Simulation summary

[PBEsol] HfSiSe (P4/nmm), -1% biaxial strain in the (001) plane (remark: doubtful): ΔE vs. the undeformed cell = 2.514 meV/atom
[PW91] ideal beta-cristobalite silica, -2% biaxial strain in the (110) plane: cell volume per atom = 17 A^3/atom [measured: unstrained SiO2 (Fd-3m): volume 15.04 Å³/atom (diffraction)]
[rigid-ion Morse (force field)] CuAlTi2O6 (No. 146): cell volume per atom = 10 A^3/atom
[SevenNet-0 (machine-learned potential)] LaCuO2 (No. 156) (remark: doubtful): cell volume per atom = 17 A^3/atom [measured: LaCuO2 (R-3m): volume 18.10 Å³/atom (diffraction)]
[PBEsol] CoCuSn2 (No. 164), -1.5% biaxial strain in the (11-20) plane: cell volume per atom = 17 A^3/atom
[rev-vdW-DF2] PbSnS3 (No. 160): cell volume per atom = 25 A^3/atom
[SevenNet-0 (machine-learned potential)] Ti2W2Co5Ni (No. 123): elastic constant C11 = 159.2 GPa, elastic constant C12 = 226.1 GPa, elastic constant C13 = 183.8 GPa, elastic constant C33 = 326.8 GPa, elastic constant C44 = 73.27 GPa
[PBEsol] Mg3Cd3S4Se2 (No. 8), +3.38% shear strain between [010] and [001] (remark: doubtful): electron band mass = 0.26 m0
[PBE] IrRhCo8 (No. 156), +0.75% biaxial strain in the (0001) plane: magnetization M = 1.4 μB per atom
[PET-OMAD-S+D3(BJ) (machine-learned potential)] wurtzite indium antimonide, -1.5% biaxial strain in the (0001) plane, other dimensions held: ΔE vs. the undeformed cell = 5.010 meV/atom, avg. in-plane stress (+ = tension) = -1.704 GPa
[MS2] AuAg2Bi2 (No. 64): cell volume per atom = 23 A^3/atom
[PBEsol] B2 ScRu (No. 221): cell volume per atom = 16 A^3/atom [measured: volume 16.43 Å³/atom (diffraction)]
[HSEsol] Y2ScInN4 (No. 119): calculated bandgap = 1.7 eV
[PBEsol] B3InN2As2 (No. 156): cell volume per atom = 12 A^3/atom
[PBE0@PBE] HfZr3O8 (No. 115), +4.5% shear strain between [001] and [110]: calculated bandgap = 6.9 eV
[PBEsol] CuZnS2 (P3m1), +3% biaxial strain in the (0001) plane, other dimensions held: ⟨dNN⟩ = 2.303 angstrom, minimum distance from Zn to its nearest neighbors = 2.332 angstrom, maximum distance from Zn to its first-shell neighbors = 2.349 angstrom